DFT results

Al7P4Sb3 [R3m, no. 160]
functional: rev-vdW-DF2
average electron effective mass: 0.36 m₀

YRhH6 [R-3m, no. 166], uniaxially strained by -3% along [0001]
functional: r2SCAN meta-GGA
E_strain: 2.926 meV atom⁻¹
uniaxial tensile stress (negative in compression): -3.581 GPa

ScPO4 [P6_222, no. 180]
functional: DFT (PBEsol)
atomic volume: 17.8 Å³/atom
expt.: ScPO4 (I41/amd): volume = 10.50 Å³/atom (diffraction)

CsRbLiSb [P2_1/m, no. 11]
functional: DFT (PBEsol)
G_VRH: 6.36 GPa
polycrystalline Young's modulus (Hill): 16.44 GPa
VRH Poisson's ratio: 0.293
longitudinal acoustic velocity (polycrystalline average): 2.450 km/s
aggregate shear-wave velocity VS: 1.325 km/s

In3Ga3N2As4 [P3m1, no. 156]
functional: r2SCAN meta-GGA
incompressibility: 80 GPa

Ir3Co4Rh [P4mm, no. 99], at a pressure of 6 GPa
functional: SevenNet-0 (machine-learned potential)
atomic volume: 12.3 Å³/atom

antiferrodistortive SrTiO3, (110)-plane biaxial strain: +1.5%
functional: DFT (PBEsol)
atomic volume: 12.0 Å³/atom
expt.: unstrained SrTiO3 (I4/mcm): volume = 11.84 Å³/atom (diffraction)

Al2Te3 [I4_1md, no. 109]
functional: vdW-DF2
hole effective mass (harmonic mean over directions): 0.448 m₀

Ge7S2SeTe4 [R3m], -0.8% biaxial strain in the (0001) plane
functional: DFT (PBEsol)
atomic volume: 23.3 Å³/atom

MoPdNi2Ge2 [P4mm, no. 99]
functional: MACE-MPA-0 (machine-learned potential)
incompressibility: 166 GPa

Sc2TaNbN4O2 [Pm, no. 6]
functional: DFT (PBEsol)
lowest zone-center optical phonon frequency (negative if imaginary): 99.40 cm-1
average electronic part of the relative permittivity: 8.527
isotropically averaged refractive index n(λ → ∞): 2.920

RuPtRhAl [F-43m, no. 216]
functional: rVV10
lowest zone-center optical phonon frequency (negative if imaginary): 84.38 cm-1

ZrRh2Ga [Fm-3m, no. 225]
functional: RPA@r2SCAN
remark: doubtful: it includes the strain energy of another functional's geometry
formation energy per atom: -0.89 eV per atom

PtBr2 [Pa-3, no. 205]
functional: DFT-LDA
computed band-gap energy: 0.00 eV

Cu2MnTiS4 [Fmm2]
functional: AM05
net spin moment: 0.00 μ_B/atom

Ag7Ni2Sn3 [P3m1, no. 156]
functional: DFT (PBEsol)
density: 9.624 g/cm3
mean nearest-neighbour (NN) spacing: 2.755 Å
a-axis lattice constant: 3.016 Å
c-axis length: 26.91 Å
first-shell ⟨d⟩ at the Ni site: 2.749 Å

ordered Zr0.75Ti0.25As [P3m1, no. 156], at a pressure of 5 GPa
functional: DFT (PBEsol)
atomic volume: 18.4 Å³/atom

TaMoW2 [Fm-3m]
functional: DFT (PBEsol)
computed band-gap energy: 0.00 eV

SrFe2Se6 [P-31m, no. 162], at a pressure of 1.5 GPa
functional: DFT-LDA
remark: doubtful: the cells may differ in a second way, such as a distortion that only some of them made, so their differences needn't come from the stated change
density of electronic states g(E) within roughly 0.2 eV on either side of the Fermi level: 0.667 states/eV per atom
DOS spin polarization near EF: -30.03 %
highest spin magnetic moment among all atomic sites: 0.660 Bohr magnetons

InGa6N7 [R3m, no. 160], uniaxially strained by -1.5% along [1-100]
functional: r2SCAN meta-GGA
a-axis lattice constant: 3.201 Å
c-axis length: 55.85 Å
density: 6.281 g/cm3
mean nearest-neighbour (NN) spacing: 1.953 Å
shortest bond length from Ga to its first coordination sphere: 1.920 Å
longest Ga–X distance (X = first-shell neighbor): 1.970 Å

KNaSr2Cl6 [R3, no. 146], under uniaxial strain of +2.25% in the [11-20] direction, other dimensions fixed
functional: HSE06 hybrid DFT
computed smallest direct gap: 6.572 eV
E_strain: 1.274 meV atom⁻¹
uniaxial tensile stress (negative in compression): 0.735 GPa

C15 ZrFe2, (001)-plane biaxial strain: -1.5%
functional: DFT (PBEsol)
density: 8.258 g/cm3
mean nearest-neighbour (NN) spacing: 2.551 Å
shortest bond length from Fe to its first coordination sphere: 2.409 Å
longest Fe–X distance (X = first-shell neighbor): 2.448 Å
strain perpendicular to the (001) plane: 1.616 %
expt.: unstrained ZrFe2 (Fd-3m): density = 7.69 g/cm³

PbAg2C2O6 [P-3, no. 147]
functional: MGGAC
average electron effective mass: 1.23 m₀

TaCo2In [P4/mmm, no. 123]
functional: v2-sregTM
density of electronic states g(E) within roughly 0.2 eV on either side of the Fermi level: 0.322 states/eV per atom
average Fermi velocity: 3.978 10⁵ m/s
DOS spin polarization near EF: 67.53 %
highest spin magnetic moment among all atomic sites: 1.054 Bohr magnetons